NbCdGa2 (space group P4/mmm), on the lattice of HfCdGa2; DFT-HSE06; wavenumber of the lowest-lying optical phonon at the Brillouin zone centre (negative if imaginary): 100.7 cm^-1
L10-ordered IrMn, +3.6% shear strain between [110] and [001]; PET-OMat-S (machine-learned potential); highest zone-center phonon frequency of the computed cell: 256.0 cm^-1; E(ε) − E(0): 9.309 meV/atom; shear stress: 6.226 GPa
Cs2KRhH6 (space group Fm-3m); vdW-DF2; E_f: -0.5 eV per atom
TaCu3Zn2 (space group P4/mmm); SG4; near-Fermi-level density of states (DOS, window half-width ≈ 0.4 eV): 0.418 states/eV per atom
L12 Ni3Fe (space group Pm-3m); optB88-vdW; calculated VBM–CBM gap: 0.0 eV
VMoP2 (space group Pmm2), 1 + 1 superlattice; DFT-HSE06; calculated VBM–CBM gap: 0.0 eV
SrGa2B2N (space group I4/mmm); DFT-PBEsol; c-axis resistivity–mean free path product: 11.95 10⁻¹⁶ Ω m²
Cd3PbSTe3 (space group P3m1); BEEF-vdW; calculated minimum direct band gap: 0.474 eV
Ba2MgCu (space group R3m), on the lattice of Ba2MgPd; DFT-r2SCAN; average nearest-neighbor distance: 3.124 Å; average nearest-neighbor distance at the 3-coordinate Cu site: 2.705 Å
HgZnSi2Bi4 (space group I-4); PBEsol+D3(BJ) (remark: doubtful: it includes the strain energy of another functional's geometry); E_f: 0.3 eV per atom
Ba3SrSi2S8 (space group C2); DFT-HSE06; E_f: -1.8 eV per atom
Zr3SeS (space group Cmcm); rVV10; incompressibility: 70 GPa
AlB2N3 (space group Cmc21), +3% biaxial strain in the (001) plane; HSE06+BSE; lowest direct exciton binding energy: 0.384 eV; real part of the complex refractive index at 589 nm with excitonic effects: 2.191
Y3AlO (space group Pm-3m); PET-OMAD-S (machine-learned potential); cell volume per atom: 21 Å3/atom
Nb3B4 (space group Immm); DFT-r2SCAN (remark: without LO-TO splitting); ω_max(Γ): 748 cm^-1
SrYZn2Ga2 (space group P-3m1); LDA+U+SOC; near-Fermi-level density of states (DOS, window half-width ≈ 0.2 eV): 0.394 states/eV per atom
VIrCo (space group P63/mmc); DFT-r2SCAN; E_f: -0.3 eV per atom
Mn2N (space group P63/mmc); LAK; cell volume per atom: 9 Å3/atom
Zn4SnSiO8 (space group I-4); DFT-PBEsol; E_f: -1.7 eV per atom
Ba2SrO3 (space group Immm), -3% uniaxial strain along [010]; DFT-PBEsol; one-third of the trace of the high-frequency dielectric tensor: 4.204; mean long-wavelength refractive index: 2.050; wavenumber of the lowest-lying optical phonon at the Brillouin zone centre (negative if imaginary): 11.77 cm^-1
TlNaCdO2 (space group C2/m); rev-vdW-DF2 (remark: doubtful: it includes the strain energy of another functional's geometry); E_f: -1.0 eV per atom
NaCaSb (space group F-43m); r2SCAN50; calculated VBM–CBM gap: 4.1 eV
WTiZr2S8 (space group C2/m); DFT-HSE06; near-Fermi-level density of states (DOS, window half-width ≈ 0.4 eV): 0.299 states/eV per atom
CsRb2TaPo4 (space group I-42m); DFT-PBEsol; calculated minimum direct band gap: 1.047 eV
Na6S2Se (space group I4/mmm); PET-OMat-S (machine-learned potential) (remark: without LO-TO splitting); ω_max(Γ): 248 cm^-1
Al2CrN3 (space group C2/m), on the lattice of Sc2CrN3; PBE0; calculated VBM–CBM gap: 3.0 eV
Fe2Co (space group P-3m1), -1.5% biaxial strain in the (0001) plane; DFT-r2SCAN; strain perpendicular to the (0001) plane: 0.880 %
In2GaAlSb3As (space group P1); PBEsol0; cell volume per atom: 29 Å3/atom
MgAl2GeN4 (space group I-42m), -1.5% biaxial strain in the (100) plane; DFT-HSE06; calculated VBM–CBM gap: 4.7 eV
ZnSe (space group R3m); DFT-PBEsol (remark: without LO-TO splitting); ω_max(Γ): 235 cm^-1; vs lab value: ZnSe (zinc blende, F-43m): highest zone-centre phonon 205 cm⁻¹ (powder, 300 K, Raman scattering)
zinc-blende GaN, +1.5% uniaxial strain along [111]; GFN1-xTB (tight binding); cell volume per atom: 13 Å3/atom; vs lab value: unstrained GaN (P63mc): volume 11.52 Å³/atom (diffraction)
HfSb2 (space group I4/mmm); DFT-r2SCAN; basal-plane ρλ: 12.91 10⁻¹⁶ Ω m²; c-axis resistivity–mean free path product: 9.939 10⁻¹⁶ Ω m²